DFT results

With revPBE, we obtain for Ca₄PrO(BO₃)₃ (space group Cm) (remark: of the electrons alone, at long wavelengths) a refractive index (RI) of 1.78 and a refractive index anisotropy (Δn) of 0.0400.
With HSE06+D3, we obtain for BaCrO₄ (space group Pnma) a shear modulus of a randomly oriented polycrystal of 14.5 GPa, an isotropic Young's modulus of 40.0 GPa, a Poisson's ratio (polycrystalline average) of 0.380, an elastic stiffness constant C11 of 94.3 GPa, an elastic stiffness constant C12 of 49.2 GPa and an elastic stiffness constant C13 of 40.0 GPa.
With DFT (LDA), we obtain for wurtz-stannite AgCd₂GaS₄ a computed bandgap energy of 1.0 eV. In the lab, it shows a band gap of 2.28 eV (single crystal, 297 K, optical absorption edge).
With optB88-vdW, we obtain for CeB₆ (space group Pm3̄m) (remark: in its own antiferromagnetic order) a magnetic moment per atom of 0.0 Bohr magnetons per atom.
With DFT (PBEsol), we obtain for Na₂SO₃ (space group P3̄) an a-axis length of 5.466 Å and a cell length c of 6.109 Å. In experiments on it, a = 5.441, c = 6.133 Å.
With HSE06+D3, we obtain for Na₂WO₄ (space group Fd3̄m) an a-axis length of 9.008 Å. Experimentally, it has a = 9.13 Å (298 K, time-of-flight neutron powder diffraction).
Calculations on rocksalt SrS with MS2 yield a computed Eg^dir of 3.40 eV. In the lab, SrS (Fm-3m) shows a smallest direct gap of 4.83 eV (NaCl type, single crystal, 2 K, direct gap at X point).
With SCAN, we obtain for xenotime YbPO₄ an E_form of -3.1 eV/atom. In the lab, it shows a formation enthalpy of -1937 kJ/mol, or -3.346 eV/atom (powder, 298 K, oxide-melt drop solution calorimetry).
With MS2, we obtain for AuSe (space group C2/m) a computed bandgap energy of 0.0 eV. Measurements on AuSe (C2/m) find a band gap of 0.6 eV (α, bulk).
With AM05, we obtain for RhSn2 (space group I4/mcm) a volume per atom of 19 A^3/atom. In the lab, it shows a volume of 19.25 Å³/atom (diffraction).
With PBE+U, Reuss's bound, as under hydrostatic pressure, we obtain for CuCrO₂ (space group R3̄m) a bulk modulus K of 146 GPa. As measured, it has a bulk modulus of 156 GPa (delafossite, powder, 298 K, 3rd-order Birch-Murnaghan fit, high-pressure XRD).
Calculations on CsBiGeS₄ (space group P2₁/c) with HSE06, corrected for spin-orbit coupling yield an E_form of -0.7 eV/atom.